Simulation summary

Formula; Symmetry; System; Theory; Remark; Result; lab value
TiSn3S4Te4; R3m; -; PET-OMat-S (machine-learned potential); -; bulk modulus B0 31 GPa; -
ScGeBiS4; -; freestanding sheet; GGA-PBEsol; doubtful; ionisation energy 6.56 eV; -
Nb2S5; I4/mmm; -; DFT-LDA; -; "length of lattice vector a 6.393 Å; c 11.35 Å; mass density 2.478 g cm⁻³; avg. NN distance rNN 2.301 Å; shortest Nb nearest-neighbor distance 2.259 Å"; -
ordered Nb0.5Ta0.5TiSi2; Pmmm; -; MS2; doubtful: it includes the strain energy of another functional's geometry; E_f -0.35 eV/atom; -
Sn3N4; P31c; -; r2SCAN meta-GGA; -; me* 0.12 m_0; -
Sb2RuCoO6; P4mm; pressure: 4 GPa; rev-vdW-DF2; -; volume change -9.989 %; -
Ga3N2P; P3m1; -; GGA-PBEsol; -; atomic volume 14.0 Å^3/atom; -
PI3 (phosphorus(III) iodide); P63; -; DFT-LDA; -; atomic volume 32.3 Å^3/atom; -
SiZrCN; P4/mmm; -; GGA-PBEsol; without LO-TO splitting; highest Γ-point phonon frequency 608 cm-1; -
MoSSe; P63mc; +1.6% uniaxial strain along [1-100]; GFN1-xTB (tight binding); doubtful: it relaxed to a cell whose proportions differ from the given one's by over 8%; atomic volume 19.1 Å^3/atom; -
CoCu; P-6m2; -1% axial strain in the [11-20] direction; RPBE; -; atomic volume 11.8 Å^3/atom; -
Li4Sr; P63/mmc; +2.4% axial strain in the [0001] direction; GGA-PBE; -; avg. transverse strain εT -0.826 %; -
TiNbC2; P4/mmm; +4.5% (001) biaxial strain; SevenNet-l3i5 (machine-learned potential); -; "strain energy 84.83 meV/atom; mean in-plane normal stress in the tension-positive convention 25.29 GPa"; -
Ti2RuAl3; I-4m2; +2.4% biaxial strain in (001), no Poisson relaxation; GGA-PBEsol; -; "avg. NN distance rNN 2.692 Å; d_min(Al–first shell) 2.585 Å; distance from Al to its farthest first-shell neighbor 2.974 Å"; -
Ba3ZrRu2O9; P4/mmm; -; MACE-MPA-0 (machine-learned potential); -; bulk modulus B0 156 GPa; -
Nb3Co3GeSi2; P-6; -; r2SCAN meta-GGA; -; "N(E) within ~0.2 eV of EF 0.597 states/eV per atom; spin polarization ratio near the Fermi energy 17.87 %; maximum site-projected spin moment 0.651 μ_B"; -
rhombohedral potassium metaniobate; -; +1% axial strain in the [0001] direction; DFT-LDA; -; "strain energy 0.818 meV/atom; σ (uniaxial, tension positive) 2.171 GPa"; -
MnPS3 (manganese thiophosphate); C2/m; +0.8% (001) biaxial strain; rev-vdW-DF2; -; "length of lattice vector a 6.041 Å; unit-cell parameter b 10.48 Å; c 6.679 Å; mass density 2.997 g cm⁻³; avg. NN distance rNN 2.154 Å; d_min(P–first shell) 2.048 Å"; MnPS3 (C2/m): a = 6.08 Å (on the paper's own axes)
W5Ta; Cmmm; -; PET-OMat-S (machine-learned potential); without LO-TO splitting; highest Γ-point phonon frequency 209 cm-1; -
Nb3V3Sn2; R32; -0.8% (0001) biaxial strain; MACE-MPA-0 (machine-learned potential); -; "strain energy 1.534 meV/atom; mean in-plane normal stress in the tension-positive convention -1.820 GPa"; -
Cd3SSe2; Immm; -; r2SCAN meta-GGA; -; atomic volume 22.1 Å^3/atom; -
FeNiB2; P21/m; -; GGA-PBEsol; -; "length of lattice vector a 3.925 Å; unit-cell parameter b 3.017 Å; c 5.200 Å; mass density 7.349 g cm⁻³; avg. NN distance rNN 1.945 Å; β (conventional cell) 91.60 °"; -
In2BSb3; I-4m2; -; PET-OMAD-S (machine-learned potential); -; E_f 0.26 eV/atom; -
C5Ge2Si5; Pmm2; -; GGA-PBE; -; E_f 0.46 eV/atom; -